DFT results

compound & symmetry & system & theory & remark & result & observed \\
\hline
ZrS & P4/nmm & - & rev-vdW-DF2 & - & volume 18 Å³/atom & volume 19.88 Å³/atom (diffraction) \\
β-Si$_3$N$_4$ & P6$_3$/m, no. 176 & 6 GPa & HSE06@PBE & - & calculated band gap 5.9 eV & Si3N4 (Fd-3m) at ambient pressure: band gap 4.85 eV (powder, soft X-ray emission and absorption) \\
NaSbTe$_2$ & P4/mmm, no. 123 & - & PBE & doubtful & density of states within about 0.2 eV of the Fermi level 0.378 states/eV per atom & - \\
alpha-Ti & P63/mmc & - & PBE & without LO-TO splitting & highest zone-center phonon 184 cm-1 & - \\
WTaS$_4$ & P$\bar{6}$m2, no. 187 & keeping the TaWSe$_4$ lattice & rev-vdW-DF2 & - & density of states within about 0.2 eV of the Fermi level 0.424 states/eV per atom & - \\
Zn$_3$SiSe & P3m1, no. 156 & - & WC & - & density of states within about 0.2 eV of the Fermi level 0.178 states/eV per atom & - \\
Ni2AlO4 & I41/amd & - & PET-OMat-S (machine-learned potential) & not the ground state; doubtful & volume 10 Å³/atom & - \\
AlAsSe2Te2 & P-6m2 & - & PBE+D3(BJ) & - & formation energy -0.1 eV/atom & - \\